Computed values

α-PbO2-type GeO2
functional: HSE06+D3(BJ)
calculated energy gap: 3.77 eV
measured: GeO2 (rutile, P42/mnm): band gap = 4.68 eV

GeSn2N4 (space group Pm)
functional: PET-OMat-S (machine-learned potential)
remark: without LO-TO splitting
maximum zone-center phonon frequency (no LO-TO splitting): 796 cm^-1

KLaHf2O6 (space group P4/mmm), under 3 GPa
functional: DFT-PBEsol
cell length a: 4.040 Å
lattice parameter c: 8.184 Å
ρ: 7.843 g/cm³
mean NN distance: 2.185 Å
shortest Hf nearest-neighbour distance: 2.024 Å
longest Hf–X distance (X = first-shell neighbor): 2.068 Å

ZrSi2N4 (space group Cc)
functional: DFT-PBEsol
mean atomic volume: 10.7 Å^3/atom

rock-salt SrTe, under biaxial strain of +0.8% in the (001) plane
functional: DFT-PBE
mean atomic volume: 38.2 Å^3/atom

Pb2TaSnO6 (space group P4/mmm)
functional: DFT (r2SCAN)
ρ: 9.745 g/cm³
mean NN distance: 2.186 Å
cell length a: 5.814 Å
lattice parameter c: 4.084 Å
average distance from the Pb site to its 12 nearest neighbors: 2.901 Å

Ge2N2O (space group Cc)
functional: CHGNet 0.3.0 (machine-learned potential)
mean atomic volume: 13.6 Å^3/atom
measured: Ge2N2O (Cmc21): volume = 13.68 Å³/atom (diffraction)

NbMo5 (space group Cmmm), (001)-plane biaxial strain: +2%, cell clamped out of plane
functional: DFT-PBEsol
remark: doubtful
E(ε) − E(0): 21.13 meV atom⁻¹

HfSi7C8 (space group P3m1)
functional: RPBE
remark: doubtful: it includes the strain energy of another functional's geometry
formation energy per atom: -0.18 eV atom⁻¹

ordered Ga0.5Al0.5As (space group C222), under biaxial strain of +3% in the (010) plane
functional: GLLB-SC
calculated energy gap: 1.21 eV

YAlO3 (space group R32), +2.4% uniaxial strain along [1-100]
functional: DFT-PBE
calculated energy gap: 4.09 eV

rock-salt MgSe
functional: DFT-PBE
G_VRH: 41.59 GPa
Young's modulus (Voigt–Reuss–Hill average): 101.6 GPa
C11: 114.7 GPa
C12: 34.02 GPa
C44: 42.45 GPa

AgSb2GaSe5 (space group P3m1)
functional: PBE+D3(BJ)
calculated energy gap: 0.00 eV

Sc2GeSiO7 (space group Cm)
functional: optB88-vdW
calculated energy gap: 4.51 eV

Ce2TeI2, sheet, on the lattice of La2TeI2
functional: DFT (LDA)
calculated energy gap: 0.00 eV

KYS2 (space group R-3m), +3% strain applied along the [1-100] axis
functional: HSE06@PBE
calculated energy gap: 3.43 eV
measured: KYS2 (R-3m): band gap = 4.01 eV (doped, band edge in photoluminescence excitation)

zinc-blende Si0.5Ge0.5, (001)-plane biaxial strain: -2.25%, cell clamped out of plane
functional: hybrid DFT (HSE06)
calculated lowest direct bandgap: 2.979 eV

In3Se2S (space group Cm), +2% biaxial strain in the (100) plane
functional: PBE0@PBE
calculated lowest direct bandgap: 1.510 eV

YAl3N4 (space group Pm-3m)
functional: DFT (r2SCAN)
formation energy per atom: -1.09 eV atom⁻¹

pyrite-type CoTe2
functional: SevenNet-0 (machine-learned potential)
mean atomic volume: 21.1 Å^3/atom
measured: CoTe2 (Pnnm): volume = 21.60 Å³/atom (diffraction)

glaserite-type K3ScV2O8
functional: PBE+U
total magnetic moment per atom: 0.00 μ_B/atom

TiSi2O6 (space group C2), under biaxial strain of -1% in the (100) plane
functional: DFT-PBEsol
calculated energy gap: 4.29 eV

CuGaF4 (space group Cmmm)
functional: PBE+D3(BJ)
cell length a: 6.781 Å
lattice parameter c: 3.080 Å
ρ: 4.571 g/cm³
mean NN distance: 1.971 Å

Cs2AgAlBr6 (space group Fm-3m)
functional: DFT-PBE
G_VRH: 6.01 GPa
Young's modulus (Voigt–Reuss–Hill average): 16.55 GPa
C11: 25.99 GPa
C12: 20.47 GPa
C44: 10.06 GPa

BPS4 (space group I222), under biaxial strain of +2.4% in the (001) plane
functional: GLLB-SC
calculated lowest direct bandgap: 3.835 eV
measured: unstrained BPS4 (alloy, Ibam): band gap = 3.3 eV (UV-vis-NIR spectroscopy)

Mg6SnO7 (space group R-3m)
functional: hybrid DFT (HSE06)
calculated energy gap: 0.74 eV

Cu2InGaO4 (space group P-3m1)
functional: DFT-PBEsol
mean atomic volume: 12.4 Å^3/atom

GeSe, 2D form, uniaxial strain of +3% parallel to the shortest primitive vector
functional: DFT (LDA)
E(ε) − E(0): 4.907 meV atom⁻¹
σ_2D (uniaxial, tensile positive): 1.361 N/m

Pt10Tl2AsP (space group Pmmm), -0.8% uniaxial strain along [100]
functional: DFT-PBEsol
D(E) averaged from about 0.4 eV below to about 0.4 eV above E_F: 0.253 states/eV per atom
E(ε) − E(0): 0.480 meV atom⁻¹
uniaxial stress σ (positive in tension): -1.053 GPa

layered hexagonal ScN
functional: PET-OMat-S+D3(BJ) (machine-learned potential)
bulk modulus B_0: 165 GPa
measured: ScN (Fm-3m): bulk modulus = 221 GPa (powder, synchrotron XRD in a diamond anvil cell to 53.9 GPa)

SnGeS3Se (space group P1), under biaxial strain of +1.5% in the (001) plane
functional: SevenNet-l3i5 (machine-learned potential)
E(ε) − E(0): 0.498 meV atom⁻¹
average in-plane stress (tensile positive): 0.177 GPa

Hf2CoPtSi4 (space group Pm)
functional: DFT (r2SCAN)
calculated energy gap: 0.00 eV